Calculated properties

compound; space group; case; method; remark; V/N [Å^3/atom]; experimental value
InCuSe2; P-4m2; -; rMS-RPBEl; -; 25.1; InCuSe2 (I-42d): volume 24.24 Å³/atom (diffraction)
Pd3SeS5; P3m1; -; rVV10; -; 18.7; -
BiLi4K2Sb; Pmm2; -; hybrid DFT (HSE06); -; 28.3; -
InAgHg2Se4; I-42m; -; PET-OMAD-S (machine-learned potential); -; 28.0; -
TiSiTe; P4/nmm; -; DFT (PBEsol); -; 18.4; -
OsLaSi3; I4mm; -; optB86b-vdW; -; 18.3; -
MgRh5; P-62m; -1% biaxial strain in the (0001) plane; N12; -; 13.8; -
Al3FeMn5; Fmm2; -; DFT (r2SCAN); doubtful: a missing or small moment may come from starting with too little spin, or none; 11.2; -
Cd2MgS2Te; Imm2; -; hybrid DFT (HSE06); -; 27.7; -
AgYLaSr; P4mm; -; DFT (r2SCAN); -; 33.8; -
SnCd2S2Se; P3m1; -; hybrid DFT (HSE06); -; 22.6; -
NbKO3; R-3; -; optB88-vdW; -; 15.2; NbKO3 (P4mm): volume 12.98 Å³/atom (diffraction)
TiSi3O8; Pmmm; -; r²SCAN+rVV10; -; 8.4; -
MgCN2; P6_3/mmc; at 1.5 GPa; DFT (PBEsol); -; 10.7; -
SnIn3AgAu; Pmm2; at 3 GPa; HISS; -; 23.1; -
HfRb2Br4I2; C2/m; -; CAM-B3LYP; -; 41.1; -
Ga2AuLa3; P4/mmm; under biaxial strain of -1.5% in the (001) plane; hybrid DFT (HSE06); -; 26.9; -
Al4P3Sb; Amm2; +1% uniaxial strain along [100]; GFN1-xTB (tight binding); -; 22.2; -
Y3Cd2Ag; P4/mmm; -; MS-PBEl; -; 25.5; -
HgRb2F5; P4/mmm; -; PET-MAD-S 1.6 (machine-learned potential); -; 20.9; -
In2Zn2MgSe6; P1; under biaxial strain of +1% in the (100) plane; hybrid DFT (HSE06); -; 27.1; -
TiLa2CaO6; R3; -; DFT (PBEsol); -; 13.5; -
Ga2In2S3Se; R3m; -; r²SCAN+D3(BJ)+SOC; -; 24.7; -
HfFe5; F-43m; at 5 GPa; r²SCAN+rVV10; -; 12.8; -
Sc6Bi2SbS3; C2/m; -; MACE-MPA-0 (machine-learned potential); -; 21.7; -
Bi2KCsO4; C2; -; DFT (LDA); -; 20.6; -
In3Sb2; P-3m1; -; DFT (r2SCAN); -; 31.1; -
B1 ZnSe; -; under biaxial strain of +1% in the (001) plane; TPSS; -; 18.9; unstrained ZnSe (F-43m): volume 22.76 Å³/atom (diffraction)
BaMgPd2Cd2; P-3m1; -; r²SCAN-L; -; 24.5; -
AuSn; P-6m2; -; DFT (LDA); -; 22.9; AuSn (P63/mmc): volume 22.35 Å³/atom (diffraction)
GaAcF6; R-3m; at 8 GPa; optB86b-vdW; -; 12.1; -
Cd3HgS3Te; Cm; -; hybrid DFT (HSE06); -; 27.8; -